Within r2SCAN meta-GGA, Al5 Co1 La1 (space group P4/mmm, #123) (3 GPa) is found to have a softest optical mode frequency at q = 0 (negative if unstable) of 147.7 1/cm.
Within r2SCAN+D3(BJ)-ATM, BeZn4S3Te2 (space group R3m) (+2% biaxial strain in the (10-10) plane, other dimensions held) is found to have an energy relative to the unstrained structure of 8.311 meV per atom and a mean biaxial stress (tension positive) of 2.918 GPa.
Within PET-OMAD-S (machine-learned potential), Al1 Ba3 O1 (space group Pm-3m, #221) is found to have a Hill-averaged shear modulus GH of 20.07 GPa, a VRH Young's modulus of 50.35 GPa, a c11 of 62.30 GPa, a c12 of 20.13 GPa, a c44 of 19.41 GPa and an isotropic Poisson ratio (VRH) of 0.255.
Ag1 Cd1 K1 S2 (space group P2/c, #13) was studied in GGA-PBEsol, where its bulk elastic modulus equals 21 GPa.
ceria (cerium dioxide) (+4.5% shear, axes [001] and [110]) was studied in optB88-vdW, where its energy relative to the unstrained structure equals 1.612 meV per atom and its shearing stress equals 1.000 GPa.
Within WC, As2 Cu1 Ga3 Te2 (space group P-4m2, #115) is found to have a computed bandgap energy of 0.00 eV.
Cd1 Pb2 Se3 (space group P-3m1, #164) was studied in r2SCAN meta-GGA, where its D_calc equals 7.779 g/cm3, its average nearest-neighbour interatomic distance equals 2.973 Å, its a equals 4.250 Å, its lattice parameter c equals 10.42 Å and its mean Cd-site bond distance (CN = 6) equals 2.886 Å.
Within DD-r2SCANH, SrMg2PAs (space group P3m1) (on the lattice of CaMg2PAs) is found to have a computed bandgap energy of 2.12 eV.
Within BEEF-vdW, Au1 Sb1 Sr1 (space group P-6m2, #187) (+0.8% [11-20] uniaxial strain) is found to have a computed bandgap energy of 0.00 eV.
Co1 Cr1 Nb1 (space group Imma, #74) (12 GPa) was studied in HSE06 hybrid DFT, where its volume equals 12.3 Å³ per atom.
molybdenum phosphide (space group P-6m2, #187) (under biaxial strain of +3% in the (11-20) plane, other dimensions fixed) was studied in HSE06 hybrid DFT (remark: without LO-TO splitting), where its maximum zone-center phonon frequency (no LO-TO splitting) equals 389 1/cm. As measured, unstrained MoP (P-6m2) has a highest zone-centre phonon of 409 cm⁻¹ (single crystal, Raman at room temperature).
Within HSE06 hybrid DFT, Ge4 Si1 Sn3 (space group Cm, #8) (+3% [001] uniaxial strain) is found to have a volume of 27.4 Å³ per atom.
Within MACE-MPA-0 (machine-learned potential), Mo1 Si2 Ti3 (space group Fmm2, #42) (-1% [010] uniaxial strain) is found to have a volume of 15.0 Å³ per atom.
Within BLYP, BaCa3Ag4Sn4 (space group C2) (remark: doubtful: it includes the strain energy of another functional's geometry) is found to have a formation energy per atom of -0.48 eV per atom.
As1 K2 Li1 (space group R3m, #160) was studied in optB88-vdW (remark: doubtful: it relaxed to a cell whose proportions differ from the given one's by over 8%), where its bulk elastic modulus equals 15 GPa.
Within DFT-LDA, HfZr2VN4 (space group P-6m2) is found to have a N(E) within ~0.2 eV of EF of 0.495 states/eV per atom.
Within HSE06 hybrid DFT, NaBaNb2O6 (space group P4/mmm) is found to have a N(E) within ~0.2 eV of EF of 0.156 states/eV per atom.
Within r2SCAN meta-GGA, Al1 Ga1 N2 (space group R3m, #160) is found to have a volume of 10.9 Å³ per atom.
Al1 Ga3 Ge2 Rb4 Si2 (space group Imm2, #44) (uniaxial ε_[001] = +2.4%, ε⊥ = 0) was studied in r2SCAN meta-GGA, where its average nearest-neighbour interatomic distance equals 2.902 Å, its shortest Rb–X distance (X in the first shell) equals 3.784 Å and its distance from rubidium to the furthest atom in its first coordination sphere equals 4.327 Å.
Within HSE06 hybrid DFT, Ge2 S1 Se1 Te2 (space group P3m1, #156) (remark: doubtful: it includes the strain energy of another functional's geometry) is found to have a formation energy per atom of 0.11 eV per atom.
Ba1 Hf1 K2 S1 Se3 (space group P1, #1) was studied in r2SCAN meta-GGA, where its volume equals 33.3 Å³ per atom.
Within PET-OMAD-S (machine-learned potential), Cu1 Pt2 W1 (space group P4/mmm, #123) ((100) in-plane biaxial strain of -1.5%) is found to have a volume of 14.0 Å³ per atom.
Within DFT-LDA, L21 MnCo2Sn is found to have a softest optical mode frequency at q = 0 (negative if unstable) of 214.6 1/cm.
O1 P2 S1 Se1 (space group P1, #1) (using the As2OSeS cell parameters) was studied in r2SCAN meta-GGA (remark: without LO-TO splitting), where its maximum zone-center phonon frequency (no LO-TO splitting) equals 870 1/cm.